With r²SCAN, we obtain for CuGaSn (F-43m) (remark: without LO-TO splitting) a highest zone-center phonon of 170 cm⁻¹.
Calculations on cubic InPdPtSc (F-43m) with MACE-MPA-0 (machine-learned potential) yield a formation energy of -0.90 eV per atom.
Calculations on HfSiO4 (I41/amd) (+3% biaxial strain in the (001) plane, other dimensions held) with r²SCAN (remark: without LO-TO splitting) yield a highest zone-center phonon of 964 cm⁻¹. When unstrained HfSiO4 (I41/amd) is measured, the highest zone-centre phonon is 1022 cm⁻¹ (powder, Raman spectroscopy).
With mBEEF, we obtain for tetragonal Al₂CTe (P-4m2) a formation energy of -0.16 eV per atom.
Calculations on cristobalite-type AlO₄P (I-4) with LDA yield a volume of 13.6 Å³ per atom. As measured, AlO4P (P3121) has a volume of 12.89 Å³/atom (diffraction).
With PET-OMAD-S (machine-learned potential), we obtain for monoclinic AlGaInP₄Y (Pm) a lowest optical phonon at the zone centre (negative if imaginary) of 27.74 cm⁻¹.
Calculations on YAgSeS (P3m1) with CHGNet 0.3.0 (machine-learned potential) yield a volume of 25.2 Å³ per atom.
With r²SCAN, we obtain for HfNbPd (P4/nmm) a volume of 18.1 Å³ per atom.
With GGA-PBEsol, we obtain for Na3In3Se4S2 (C2/m) a static dielectric constant of 15.8.
With PET-OMAD-S (machine-learned potential), we obtain for orthorhombic AgAsS₄Sn (Imma) a shear modulus (Hill average) of 19.72 GPa, a Young's modulus (Hill average) of 53.95 GPa, a Poisson's ratio (Hill average) of 0.368, a longitudinal speed of sound in a polycrystal of 4.472 km/s, a transverse speed of sound in a polycrystal of 2.044 km/s and an elastic Debye temperature of 246.3 K.
Calculations on orthorhombic AlCo₄Ga₃Y₂ (Amm2) with r²SCAN yield a density of states within about 0.2 eV of the Fermi level of 0.558 states/eV per atom.
With SCAN, we obtain for cubic AgInPtSc (F-43m) a formation energy of -0.78 eV per atom.